Simulation summary

| Compound | Space group | System | measured | Method | Remark | Result |
|---|---|---|---|---|---|---|
| Y2ReC2 | Pnma | - | - | DFT (r2SCAN) | - | bulk modulus B 127 GPa |
| (101)-oriented As<sub>2</sub>CsTe<sub>4</sub> surface | P1, No. 1 | - | - | r2SCAN+rVV10 | - | surface energy γ 0.21 J m-2 |
| PrRh2H7 | Cmmm | - | - | r2SCAN, with independent particles | - | thin-film extinction coefficient (k) at λ = 365 nm 1.53; Re(ñ) of the film at 365 nm 2.29 |
| ordered MgSn<sub>0.5</sub>Ge<sub>0.5</sub>As<sub>2</sub> | I-4, No. 82 | - | - | DFT (r2SCAN) | - | phononic thermal conductivity κ<sub>ph</sub> parallel to the crystallographic a axis at 300 K from the BTE at the r2SCAN level 13.27 W/m-K; lattice thermal cond. κ<sub>latt</sub> ∥ b (T = 300 K, r2SCAN, Boltzmann eq.) 13.27 W/m-K; c-axis phonon thermal conductivity κ<sub>ph</sub> at T = 300 K (Boltzmann transport equation, r²SCAN meta-GGA) 13.97 W/m-K; r2SCAN BTE mean free path Λ<sub>50</sub> at 50% thermal conductivity accumulation at 300 K 208.3 nm; mean κ<sub>lat</sub> at 300 K with no phonon–isotope scattering (r2SCAN phonon BTE) 13.82 W/m-K; relative weight of four-phonon processes in the scattering of heat-conducting phonons at 300 K (r2SCAN Boltzmann transport) 9.0 % |
| BaO<sub>3</sub>Sn<sub>2</sub> | Cmcm, No. 63 | - | - | r2SCAN+rVV10 | - | magnetic moment per atom 0.00 μB per atom |
| CuO<sub>3</sub>Ta | C2/m, No. 12 | - | - | DFT (r2SCAN) | - | elastic shear modulus 32 GPa; E-modulus 81 GPa |
| Hf<sub>2</sub>PbZr | Cmcm, No. 63 | - | - | Meep, on r2SCAN | - | photomask dense-line image contrast 92.5 %; mask's best-focus shift between two pitches 9.7 nm |
| Y(OH)S | Pnma | - | - | DFT (r2SCAN) | - | crystallographic density D<sub>x</sub> 4.13 g/cm3; decomposition energy (negative if stable) 45 meV per atom; cohesion energy 5.29 eV atom⁻¹ |
| Ca3Ga2N4 | C2/c | - | - | ensemble Monte Carlo (on r2SCAN's valleys corrected by HSE06) | - | mean electron velocity over the first 50 nm of travel (E = 300 kV/cm) 2.09 10⁷ cm/s; electron drift velocity v<sub>d</sub> at E = 300 kV/cm 1.51 10⁷ cm/s |
| BBaCuO<sub>5</sub>Tb | P4bm, No. 100 | temperature: 300, mass of: Ba, mass: 40.0 | - | Boltzmann equation in r2SCAN+U, with Ba's mass set to 40 | without scattering by spins | lattice thermal conductivity along the b axis at 300 K (BTE, r2SCAN+U) with the atomic mass of one element modified 4.40 W/m-K; c-axis lattice thermal conductivity at 300 K from the Boltzmann transport equation in r2SCAN+U with the atomic mass of one element modified 1.81 W/m-K |
| spinel Ga<sub>2</sub>O<sub>4</sub>Zn | Fd-3m, No. 227 | - | density = 6.17 g/cm³ (spinel, single crystal) | DFT (r2SCAN) | - | crystallographic density D<sub>x</sub> 6.15 g/cm3; decomposition energy (negative if stable) -56 meV per atom; cohesion energy 4.62 eV atom⁻¹ |
| O<sub>7</sub>V<sub>3</sub> | C2/c, No. 15 | gap: own, wavelength: 589, thickness: 200 | - | r2SCAN+U | - | computed offset of the absorption edge above E<sub>g</sub> 0.69 eV; computed Kane parameter E<sub>p</sub> for the transition across the lowest direct bandgap 0.00 eV; real part of the complex refractive index at 589 nm 2.63; refractive-index anisotropy at 589 nm 0.141 |
| NbAl3 | Pm-3m | - | - | r2SCAN+rVV10 | - | bulk modulus B 135 GPa |
| Ca3In2O6 | Pmc21 | - | - | hybrid DFT (HSE06) | - | computed lowest direct bandgap 3.81 eV; computed band-gap energy (incl. SOC) 3.81 eV |
| La3BiTe2 | Cmmm | (110) surface | - | DFT (r2SCAN) | - | surface energy γ 0.63 J m-2 |
| As<sub>2</sub>CuGa<sub>3</sub>Te<sub>2</sub> | P-4m2, No. 115 | - | - | r2SCAN+rVV10 | - | cell volume per atom 24.6 A^3/atom |
| Mg3Ge2O5(OH)4 | P31m | - | - | DFT (r2SCAN) | - | crystallographic density D<sub>x</sub> 3.20 g/cm3; decomposition energy (negative if stable) -19 meV per atom; cohesion energy 4.68 eV atom⁻¹ |
| orthorhombic perovskite CaHfO<sub>3</sub> | - | - | - | Meep, on r2SCAN with the gap of HSE06 | - | 193 nm extinction ratio as a wire-grid polarizer 3.3 dB; pass-axis transmittance of the wire grid at 193 nm 72 % |
| MgO<sub>3</sub>Zr | R-3, No. 148 | - | - | r2SCAN+rVV10 | - | magnetic moment per atom 0.00 μB per atom |
| Ba<sub>3</sub>CrO<sub>5</sub> | I4/mcm, No. 140 | - | - | r2SCAN+U | - | exothermicity of the reaction with ice 0.96 eV per molecule |
| Sr2MnAs2 | Ibam | - | - | r2SCAN+rVV10 | - | elastic shear modulus 27 GPa; E-modulus 69 GPa |
| (101)-oriented Ba<sub>2</sub>Se<sub>4</sub>Th surface | Pbam, No. 55 | - | - | r2SCAN+rVV10 | - | surface energy γ 0.67 J m-2 |
| HfNbInC | P-3m1 | (01-11) surface | - | DFT (r2SCAN) | - | surface energy γ 2.04 J m-2 |
| AlGeO3 | P-31m | temperature: 300, mass of: Ge, mass: 300.0 | - | Boltzmann equation in r2SCAN, with Ge's mass set to 300 | - | wave-like tunneling fraction of the lattice thermal conductivity at 300 K from the Boltzmann transport equation in r2SCAN with the mass of one element altered 1.18 %; r2SCAN BTE 4ph share of heat-carrying phonon scattering at T = 300 K with mass substitution on one element 1.8 %; phonon MFP at 50% κ<sub>L</sub> accumulation at 300 K from the r2SCAN BTE with the atomic mass of one element modified 340.4 nm; r2SCAN phonon thermal conductivity in the a direction at 300 K from Boltzmann transport theory with one element's mass artificially altered 35.03 W/m-K; r2SCAN lattice thermal conductivity κ<sub>lat</sub> in the b direction at 300 K from the Boltzmann transport equation with one element's mass altered 35.03 W/m-K; κ<sub>L</sub> along c at 300 K (r2SCAN BTE, mass of one atomic species changed) 27.57 W/m-K |
| PdTc<sub>2</sub>Zr<sub>3</sub> | P-3m1, No. 164 | spin-orbit: if heavy | - | DFT (r2SCAN) | - | electrical resistivity of a square nanowire 8 nm wide at 300 K (r2SCAN, with any SOC correction) 38.7 μΩ cm |
| CaN<sub>6</sub> | Fddd, No. 70 | temperature: 300 | - | Boltzmann equation in the hybrid HSE06 | - | direction-averaged lattice thermal conductivity κ<sub>lat</sub> at 300 K from the HSE06 phonon BTE 2.15 W/m-K; min. principal κ<sub>L</sub> (300 K, BTE, HSE06) 1.46 W/m-K; max-to-min anisotropy ratio of the phonon thermal conductivity at 300 K from HSE06 BTE calculations 1.75; average phonon linewidth-to-frequency ratio at 300 K from the Boltzmann transport equation with HSE06 6.20 %; proportion of lattice thermal conductivity due to interband phonon tunnelling at 300 K (Boltzmann transport, HSE06) 28.00 % |
| 2H-AlAuO<sub>2</sub> | - | - | - | hybrid DFT (HSE06) | - | computed band gap 1.78 eV |
| B<sub>3</sub>Cr<sub>2</sub> | Cmcm, No. 63 | - | volume = 8.10 Å³/atom (diffraction) | DFT (r2SCAN) | - | cell volume per atom 8.0 A^3/atom |
| (001)-oriented S<sub>2</sub>Sc<sub>4</sub>Te surface | Cmcm, No. 63 | - | - | r2SCAN+rVV10 | - | electron work function 3.41 eV |
| RhZn7 | Fm-3m | - | - | DFT (r2SCAN) | - | cell volume per atom 13.7 A^3/atom |
| Ta<sub>3</sub>W | Immm, No. 71 | - | - | r2SCAN, from the optical spectrum | - | plasma frequency of the conduction electrons 6.84 eV |
| Ca<sub>2</sub>O<sub>8</sub>V<sub>3</sub> | C2/m, No. 12 | - | - | r2SCAN+U | - | cell volume per atom 12.0 A^3/atom |